Calculated properties

tetragonal AgMg2GaTe4 (I-42m, tetragonal) / HSE06+D3 / magnetic moment 0.00 μB per atom
pyrite-type magnesium ditelluride (Pa-3, cubic) / r2SCAN+rVV10 / ΔE for the lowest-energy site swap of two unlike atoms 4.34 eV
monoclinic IrCu47Sn16 (Cm, monoclinic), Ir in dilute solid solution / DFT (r2SCAN) / impurity solution enthalpy -0.09 eV / dissolution energy per dopant atom at saturation 0.81 eV / change in supercell volume induced by a single dopant atom 2.6 Å3 / vacancy–solute binding energy Eb -0.01 eV
orthorhombic lanthanum cuprate (La2CuO4) (Cmce, orthorhombic), (1 1 0)-oriented surface / DFT (r2SCAN) / surface energy σ 0.99 J/m^2
monoclinic Ta3V7Si6 (Cm, monoclinic), (0 1 0)-oriented surface / DFT (r2SCAN) / surface energy σ 2.41 J/m^2
tetragonal LaNiAl6 (P4/mmm, tetragonal) / DFT (r2SCAN) / mean formation energy of a set of vacancies 1.20 eV
rhombohedral BiGeTe3 (R-3, rhombohedral), (0001)-oriented surface, against: InP / band alignment (HSE06, as a correction to r2SCAN+rVV10) / conduction-band discontinuity ΔEC with respect to InP (HSE06 hybrid functional) -0.13 eV / HSE06 valence band offset (hole barrier) from InP -0.46 eV / HSE06 min(CBO, VBO) vs. InP -0.46 eV
trigonal Sr7MgTa32O88 (P312, trigonal) / DFT (r2SCAN) / volumetric mass density 7.80 g cm⁻³ / decomposition energy (negative if stable) 7 meV atom⁻¹ / cohesive energy 7.26 eV/atom
monoclinic La2WN3 (C2/m, monoclinic), neutral nitrogen vacancy defect (v(N)) / DFT (r2SCAN) / total magnetic moment change ΔM upon vacancy formation 0.93 Bohr magnetons
tetragonal TaMnPt2 (I4/mmm, tetragonal), neutral manganese vacancy defect (v(Mn)) / DFT (r2SCAN) / total magnetic moment change ΔM upon vacancy formation 2.18 Bohr magnetons
Ta3W13 (Pm-3m) / DFT (r2SCAN) / volume 16.2 Å³/atom
zircon-type thorium germanate / hybrid DFT (HSE06) / calculated bandgap 5.84 eV
monoclinic titanium trisulfide (TiS3) (P21/m, monoclinic) / rev-vdW-DF2 / exfoliation energy per unit area 22.35 meV/Å²
cubic Y4C3 (I-43d, cubic) / DFT (r2SCAN) / modulus of elasticity in shear 28 GPa / Young's modulus of elasticity 76 GPa
spinel cadmium indium selenide / hybrid DFT (HSE06) / calculated minimum direct band gap 1.28 eV / calculated band gap including spin-orbit coupling 1.08 eV; vs experiment: CdIn2Se4 (P-42m): band gap = 1.55 eV (photocurrent spectral response in a photoelectrochemical cell); CdIn2Se4 (β): smallest direct gap = 1.49 eV (300 K, unpolarized, absorption)
monoclinic Co2PdNb4S12 (C2/m, monoclinic) / r2SCAN+rVV10 / volume 18.9 Å³/atom